## NbWSe4 (P-6m2), under -2.4% of biaxial strain in the (0001) plane
GFN1-xTB (tight binding) results
remark: doubtful: it relaxed to a cell whose proportions differ from the given one's by over 8%
density of states within about 0.4 eV of the Fermi level: 0.563 states/eV per atom

## Y2TaNbO8 (C2), neutral Y vacancy (site 2 of 2), 24-atom cell, from the pure elements
PBEsol results
remark: doubtful: the run may have ended in a false, metastable or unconverged electronic or spin state
defect formation energy: 15.13 eV

## hexagonal Cu1 Ir1(112̄0) slab (P6̄m2, hexagonal), 5.3 Å slab
PBE results
work function: 5.03 eV

## wurtzite CdTe (P63mc), (11-20) surface, 11.7 Å film
BLYP results
computed band gap: 1.36 eV
observed: CdTe (P63mc): band gap 1.47 eV (film, UV-Vis absorption)

## cubic Na₃SbSe₄(001) slab (I4̄3m, cubic), 18.5 Å slab
PBEsol results
surface energy: 0.25 J/m2

## tetragonal Sb1 Sn1(100) slab (I4̄m2, tetragonal), 11.9 Å slab
r2SCAN results
remark: doubtful: it includes the strain energy of another functional's geometry
surface energy: 0.17 J/m2

## cubic Co7 Ge6 Hf4 (Im3̄m, cubic), point defect Ti_Hf, x_Ti = 12.5%
PBE+rVV10L results
density of states within about 0.4 eV of the Fermi level: 0.483 states/eV per atom

## Co4HfZrSi4 (Cmmm)
LAK results
remark: doubtful: it includes the strain energy of another functional's geometry
energy of formation: -0.56 eV/atom

## monoclinic Al4 As1 In8 P10 Sb1 (Cm, monoclinic)
PBEsol results
energy of formation: -0.28 eV/atom

## CdSnAs2 (R-3m), (11-20) surface, 4.0 Å film
rSCAN results
electron affinity: 3.97 eV
observed: CdSnAs2 (I-42d): electron affinity 4.9 eV

## monoclinic ordered Mg₀.₅Zn₀.₅O(010) slab (Cm, monoclinic), 6.5 Å slab
PBE results
ionization energy: 5.67 eV

## delafossite PdCoO₂(112̄0) slab (R3̄m, rhombohedral), 5.6 Å slab
LDA results
surface energy: 2.03 J/m2

## orthorhombic Hf1 S3 Sn1(010) slab (Pnma, orthorhombic), 5.5 Å slab
LDA results
remark: doubtful: it includes the strain energy of another functional's geometry
surface energy: 0.86 J/m2

## W2MoSi6 (Fmmm), (001) surface, 13.6 Å film
revPBE results
density of states within about 0.2 eV of the Fermi level: 0.401 states/eV per atom

## orthorhombic Ni1 Sn1 Ti2(100) slab (Ama2, orthorhombic), 9.1 Å slab
PBE results
surface energy: 1.23 J/m2

## orthorhombic ordered NbW₀.₅Mo₁.₅(010) slab (Cmm2, orthorhombic), 6.8 Å slab
PBEsol results
computed band gap: 0.00 eV